Simulation summary

compound; symmetry; case; functional; volume [Å³/atom]; observed
Cu5SeS4; R-3m; -; r2SCAN+rVV10; 17; -
MgBe₂H₆; #15; -; r2SCANh; 9; -
Cs₂NiO₃; #63; -; r²SCAN; 19; -
Ti2GeWN6; P21/c; -; r²SCAN; 12; -
TaCoAs₂; #194; -; r2SCAN+rVV10; 15; -
FrDy₂AlO₅; #187; -; r²SCAN; 15; -
SrO2; C2; -; r²SCAN; 15; SrO2 (I4/mmm): volume 13.76 Å³/atom (diffraction)
Ti2Co3IrIn2; P4/nmm; -; r²SCAN; 14; -
RuNb₂O₇; #20; -; r2SCAN+rVV10; 11; -
FeScTaO₅; #129; -; r2SCAN+U; 16; -
NbCuSi; P4/nmm; no spin; r2SCAN+rVV10; 14; -
B2O3; C2; -; r2SCAN+rVV10; 16; B2O3 (P3121): volume 9.05 Å³/atom (diffraction)
Ba₂PtHfO₆; #194; -; r²SCAN; 14; -
orthorhombic Zr₃N₄; -; -; r²SCAN; 12; Zr3N4 (I-43d): volume 10.94 Å³/atom (diffraction)
Mg3NTe2; I4/mmm; -; r2SCAN+rVV10; 21; -
Bi₃O₄; #1; -; r2SCAN+rVV10; 18; -
SnVO₄; #65; -; r2SCAN+U; 11; -
LaFe₄Si₂; #139; -; r²SCAN; 15; -
Ni₁₈O₁₇(OH)₂; #166; -; r2SCAN+U+rVV10; 9; -
NaCaNi₂Ti₈N₁₂; #51; -; r²SCAN; 11; -
MgSbTe; #156; -; r2SCAN+rVV10; 32; -
Ta₄Ge; #5; -; r²SCAN; 18; -
SrIn₂ZrN₄; #160; -; r²SCAN; 15; -
Zr₂Ge₃; #71; -; r²SCAN; 19; -